First-principles data

Calculations on monoclinic CuSnO2 (C2/m, monoclinic) (-3% biaxial strain in the (010) plane) with r2SCAN+D3(BJ) yield a unit cell dimension a of 10.44 Å, a b lattice parameter of 5.159 Å, a length of lattice vector c of 5.442 Å, a crystal density of 5.690 g cm⁻³, an average nearest-neighbour interatomic distance of 1.993 Å and a minimum first-shell distance around O of 1.925 Å.

Calculations on orthorhombic HgBr2 (Cmc21, orthorhombic) (at 3 GPa) with r2SCAN+D3(BJ) yield a unit cell dimension a of 3.963 Å, a length of lattice vector c of 11.85 Å, a crystal density of 7.425 g cm⁻³, an average nearest-neighbour interatomic distance of 2.793 Å, a minimum first-shell distance around Br of 2.792 Å and a maximum first-shell bond length around bromine of 2.794 Å. Experimentally, HgBr2 (Cmc21) has a = 4.628, b = 6.802, c = 12.476 Å (on the paper's own axes). Experimentally, HgBr2 (orthorhombic, Cmc21) at ambient pressure has a density of 6.053 g/cm³.

Calculations on Pt2GeSi (Pmma) with GGA-PBEsol yield a unit cell dimension a of 4.898 Å, a b lattice parameter of 4.902 Å, a length of lattice vector c of 5.009 Å, a crystal density of 13.56 g cm⁻³ and an average nearest-neighbour interatomic distance of 2.483 Å.

Calculations on tetragonal VW4Si3 (I4/mcm, tetragonal) with r²SCAN yield a unit cell dimension a of 9.613 Å, a length of lattice vector c of 4.826 Å, a crystal density of 12.97 g cm⁻³ and an average nearest-neighbour interatomic distance of 2.507 Å.

With HSE, we obtain for orthorhombic ordered Si0.5Ge0.375Sn0.125 (Amm2, orthorhombic) a unit cell dimension a of 3.998 Å, a b lattice parameter of 8.023 Å, a length of lattice vector c of 11.34 Å, a crystal density of 4.099 g cm⁻³, an average nearest-neighbour interatomic distance of 2.426 Å and a minimum first-shell distance around Sn of 2.536 Å.

With r²SCAN, we obtain for chalcopyrite CuGaTe2 a unit cell dimension a of 6.032 Å, a length of lattice vector c of 12.02 Å, a crystal density of 5.901 g cm⁻³ and an average nearest-neighbour interatomic distance of 2.590 Å. Experiment gives it a = 5.994 Å (chalcopyrite) and a density of 5.99 g/cm³ (chalcopyrite).

Calculations on monoclinic Mg4HgPbSe4Te2 (Cm, monoclinic) (-1.5% biaxial strain in the (010) plane) with HSE yield a unit cell dimension a of 7.503 Å, a b lattice parameter of 14.02 Å, a length of lattice vector c of 6.916 Å, a crystal density of 4.912 g cm⁻³, an average nearest-neighbour interatomic distance of 2.637 Å and a minimum first-shell distance around Te of 2.775 Å.

With r²SCAN, we obtain for orthorhombic Cr2NiB2 (Immm, orthorhombic) a unit cell dimension a of 3.027 Å, a b lattice parameter of 4.349 Å, a length of lattice vector c of 6.584 Å, a crystal density of 7.061 g cm⁻³ and an average nearest-neighbour interatomic distance of 1.964 Å.

Calculations on monoclinic TiSn2S5Se (Cm, monoclinic) with HSE06+D3 yield a unit cell dimension a of 13.75 Å, a b lattice parameter of 3.590 Å, a length of lattice vector c of 8.672 Å, a crystal density of 4.246 g cm⁻³, an average nearest-neighbour interatomic distance of 2.498 Å and a β (conventional cell) of 106.5 deg.

With GGA-PBEsol, we obtain for monoclinic MnAg2 (C2/m, monoclinic) a unit cell dimension a of 8.999 Å, a b lattice parameter of 3.931 Å, a length of lattice vector c of 5.659 Å, a crystal density of 9.470 g cm⁻³, an average nearest-neighbour interatomic distance of 2.759 Å and a β (conventional cell) of 108.5 deg.

With r²SCAN, we obtain for tetragonal Pd2CuSn (P4/mmm, tetragonal) a unit cell dimension a of 4.011 Å, a length of lattice vector c of 3.816 Å, a crystal density of 10.69 g cm⁻³, an average nearest-neighbour interatomic distance of 2.768 Å, a minimum first-shell distance around Pd of 2.768 Å and a maximum first-shell bond length around palladium of 2.836 Å. Experiment gives Pd2CuSn (cabriite) a density of 10.7 g/cm³.

With HSE, we obtain for Sr2Bi2O2Se3 (C2/m) a unit cell dimension a of 13.59 Å, a b lattice parameter of 4.094 Å, a length of lattice vector c of 9.621 Å, a crystal density of 6.414 g cm⁻³, an average nearest-neighbour interatomic distance of 2.444 Å and a β (conventional cell) of 123.5 deg.

Calculations on orthorhombic CoReO4 (Cmmm, orthorhombic) with r²SCAN yield a unit cell dimension a of 6.279 Å, a b lattice parameter of 6.558 Å, a length of lattice vector c of 2.841 Å, a crystal density of 8.776 g cm⁻³ and an average nearest-neighbour interatomic distance of 1.884 Å. Experiment gives it a = 6.516, b = 6.742, c = 2.892 Å (on the paper's own axes).

Calculations on β-SnS (Cmcm, orthorhombic) (+1.6% uniaxial strain along [010]) with r2SCAN+rVV10 yield a unit cell dimension a of 4.059 Å, a b lattice parameter of 11.75 Å, a length of lattice vector c of 4.063 Å, a crystal density of 5.170 g cm⁻³, an average nearest-neighbour interatomic distance of 2.580 Å and a minimum first-shell distance around Sn of 2.580 Å. As measured, unstrained SnS (herzenbergite, Pnma) has a density of 5.16 g/cm³ (measured specific gravity).

Calculations on monoclinic Na4Y2ScInS8 (C2/m, monoclinic) (+2% biaxial strain in the (100) plane) with r²SCAN yield a unit cell dimension a of 13.40 Å, a b lattice parameter of 7.933 Å, a length of lattice vector c of 8.136 Å, a crystal density of 3.204 g cm⁻³, an average nearest-neighbour interatomic distance of 2.705 Å and a minimum first-shell distance around Y of 2.721 Å.

Calculations on LaNd2SnO (P4/mmm) (-2% biaxial strain in the (001) plane) with GGA-PBEsol yield a unit cell dimension a of 4.762 Å, a length of lattice vector c of 5.049 Å, a crystal density of 8.152 g cm⁻³, an average nearest-neighbour interatomic distance of 2.607 Å, a minimum first-shell distance around O of 2.381 Å and a maximum first-shell bond length around oxygen of 2.525 Å.

Calculations on L10 VPt with r²SCAN yield a unit cell dimension a of 2.687 Å, a length of lattice vector c of 3.889 Å, a crystal density of 14.55 g cm⁻³ and an average nearest-neighbour interatomic distance of 2.687 Å. When VPt (P4/mmm) is measured, a = 2.694, c = 3.88 Å (diffraction).

With r²SCAN, we obtain for rhombohedral ordered CoGa0.75Al0.25 (R-3m, rhombohedral) (at 6 GPa) a unit cell dimension a of 3.977 Å, a length of lattice vector c of 19.48 Å, a crystal density of 8.809 g cm⁻³, an average nearest-neighbour interatomic distance of 2.425 Å, a minimum first-shell distance around Co of 2.416 Å and a maximum first-shell bond length around cobalt of 2.457 Å.

Calculations on In5AlGa2PAs7 (Pm) (-4.5% biaxial strain in the (100) plane) with HSE yield a unit cell dimension a of 8.625 Å, a b lattice parameter of 3.993 Å, a length of lattice vector c of 11.33 Å, a crystal density of 5.517 g cm⁻³, an average nearest-neighbour interatomic distance of 2.486 Å and a minimum first-shell distance around Ga of 2.418 Å.

With r²SCAN, we obtain for orthorhombic KLaAs (Imm2, orthorhombic) (at 2 GPa) a unit cell dimension a of 4.466 Å, a b lattice parameter of 4.860 Å, a length of lattice vector c of 16.52 Å, a crystal density of 4.684 g cm⁻³, an average nearest-neighbour interatomic distance of 3.088 Å and a minimum first-shell distance around As of 2.968 Å.

With r²SCAN, we obtain for orthorhombic Pt2B (Pnnm, orthorhombic) (at 16 GPa) (remark: doubtful) a unit cell dimension a of 4.184 Å.

With r2SCAN+D3(BJ), we obtain for monoclinic InGaSe2Te (Cm, monoclinic) a unit cell dimension a of 6.935 Å, a b lattice parameter of 4.006 Å, a length of lattice vector c of 10.14 Å, a crystal density of 5.695 g cm⁻³, an average nearest-neighbour interatomic distance of 2.590 Å and a β (conventional cell) of 103.3 deg.

Calculations on Li2MgI4 (Cmmm) with GGA-PBEsol yield a unit cell dimension a of 8.404 Å, a b lattice parameter of 11.84 Å, a length of lattice vector c of 4.157 Å, a crystal density of 4.384 g cm⁻³ and an average nearest-neighbour interatomic distance of 2.924 Å.

Calculations on tetragonal K2NaLaF6 (I4/m, tetragonal) (-0.75% biaxial strain in the (001) plane) with HSE yield a unit cell dimension a of 6.252 Å, a length of lattice vector c of 9.187 Å, a crystal density of 3.275 g cm⁻³, an average nearest-neighbour interatomic distance of 2.393 Å, a minimum first-shell distance around K of 2.766 Å and a maximum first-shell bond length around potassium of 2.766 Å.